Computed values

| Formula | Symmetry | Method | Remark | Result | experimental value |
|---|---|---|---|---|---|
| 2H-molybdenum diselenide | - | RPBE | it relaxed far from the starting structure | high-frequency dielectric constant 9.42 | electronic permittivity 17.1 (2H, in the basal plane, infrared reflectivity) |
| sulvanite Cu₃VS₄ | - | BEEF-vdW | - | volume 20 Å^3/atom | volume 19.59 Å³/atom (diffraction) |
| B2 HfCo | Pm3̄m, cubic | revPBE | - | magnetization M 0.5 μB per atom | - |
| perite PbBiO₂Cl | - | revPBE+D3 | - | volume 20 Å^3/atom | volume 19.49 Å³/atom (diffraction) |
| tetragonal yttrium phosphate | - | PBE | - | enthalpy of formation -3.0 eV atom⁻¹ | - |
| tetragonal rutile tin dioxide | - | optB88-vdW | - | unit cell dimension a 4.801 angstrom; unit-cell parameter c 3.239 angstrom | a = 4.74 Å |
| LiIO3 | P63 | LDA | - | high-frequency dielectric constant 4.35 | electronic permittivity 3.61 (in the basal plane, measured optical dielectric tensor) |
| Ti₂AlC MAX phase | P6₃/mmc, hexagonal | vdW-DF2 | - | magnetization M 0.0 μB per atom | - |
| zinc-blende HgSe | F-43m | AM05 | - | shear modulus (isotropic average) 15.6 GPa; orientation-averaged Young's modulus 42.1 GPa; isotropic Poisson's ratio 0.354; C11 59.3 GPa; C12 42.8 GPa; C13 42.8 GPa | shear modulus 14.8 GPa (isotropic average of measured elastic constants), Poisson's ratio 0.361 (isotropic average of measured elastic constants), C11 61 GPa (300 K), C12 44 GPa (300 K) |
| thallium selenate (Tl₂SeO₄) | Pnma, orthorhombic | revTPSS | it relaxed far from the starting structure | shear modulus (isotropic average) 7.64 GPa; orientation-averaged Young's modulus 20.6 GPa; isotropic Poisson's ratio 0.350; C11 34.3 GPa; C12 15.1 GPa; C13 17.2 GPa | - |
| otavite (cadmium carbonate) | - | vdW-DF-cx | - | enthalpy of formation -1.4 eV atom⁻¹ | formation enthalpy -750.6 kJ/mol, or -1.556 eV/atom |
| rock-salt strontium oxide | Fm3̄m, cubic | LDA | - | volume 16 Å^3/atom | volume 17.18 Å³/atom (diffraction) |
| orthorhombic lanthanum ferrite | - | vdW-DF-cx | - | magnetization M 0.6 μB per atom | saturation moment per atom 0.0088 μB (orthorhombic perovskite, single crystal, in a saturating field, weak ferromagnetic moment of canted antiferromagnet) |
| H-phase Ti₂AlN | - | PBEsol, at 300 K with vibrations, on the crystal relaxed again in that | - | volume 13 Å^3/atom | - |
| rock-salt rubidium hydride | Fm3̄m, cubic | vdW-DF3-opt2 | - | unit cell dimension a 5.930 angstrom | a = 6.04 Å (NaCl type (B1)) |
| Rb₄Ge(P₂Se₆)₂ | Pca2₁, orthorhombic | PBE0 | - | computed direct band gap 3.20 eV | - |
| skutterudite cobalt triantimonide | - | r²SCAN+rVV10 | - | cohesive energy 3.50 eV atom⁻¹ | - |
| Sm-211 (BaSm₂CuO₅) | - | revPBE | - | volume 15 Å^3/atom | volume 14.42 Å³/atom (diffraction) |
| hafnium tin carbide MAX phase | - | revPBE+D3 | - | enthalpy of formation -0.8 eV atom⁻¹ | - |
| zirconium germanate (ZrGeO₄) | I4₁/a, tetragonal | vdW-DF2 | - | C33 246 GPa; C44 63.1 GPa; C66 97.5 GPa | - |
| wurtzite zinc oxide | P6₃mc, hexagonal | r²SCAN0 | - | characteristic Debye temperature Θ 420 K | Debye temperature 416 K (wurtzite, extrapolated to 0 K) |
| L21 Ni₂NbAl | - | PET-OMATPES (a learned potential that was trained on r²SCAN), at its own relaxed structure and not DFT's | - | volume 13 Å^3/atom | - |
| TiBe12 | I4/mmm | SCAN | - | C33 287 GPa; C44 130 GPa; C66 120 GPa | - |
| Tl2Ba2CaCu2O8 | I4/mmm | r²SCAN+rVV10 | - | cohesive energy 4.60 eV atom⁻¹ | - |